First-principles data

Ba₃N₂O₁₂Si₆ (P3̄) was studied in HSE, where its calculated maximum bandgap in the neighbourhood of the Fermi energy equals 6.365 eV and its calculated energy of the lowest unoccupied state relative to the highest occupied state equals 6.365 eV. Experiment gives it an optical gap of 5.25 eV (powder, Tauc plot with exponent 1/2, diffuse reflectance).
Within mBEEF, a nanosheet of At₂Pb (P6₃mc) (4L) is found to have a harmonic mean of the directional hole effective masses of 3.695 m0.
PoZr (P6₃/mmc) was studied in GGA-PBEsol, where its volume per atom equals 25.1 A^3/atom. Measurements on PoZr (P63/mmc) find a volume of 24.30 Å³/atom (diffraction).
Neutral V_Ga in AlCaGa₂Pd₄ (R3̄m) (32-atom cell, μ_i = μ_i(pure element)) was studied in GGA-PBEsol (remark: doubtful), where its defect formation enthalpy ΔH_f equals 2.22 eV.
GaIn₄P₄Sb (Imm2) was studied in r²SCAN, where its bulk modulus B equals 65 GPa.
O₈Rb₂Se₂Sr (R3̄m) was studied in MACE-MPA-0 (machine-learned potential), where its volume per atom equals 17.3 A^3/atom.
Within HSE, CrN₅Ti₂Zr₂ (I4mm) (remark: not the ground state) is found to have a total magnetic moment per atom of 0.26 μB/atom.
Within HSEsol, MnRhTe (110) (F4̄3m) (10.7 Å thick) is found to have a WF of 4.61 eV.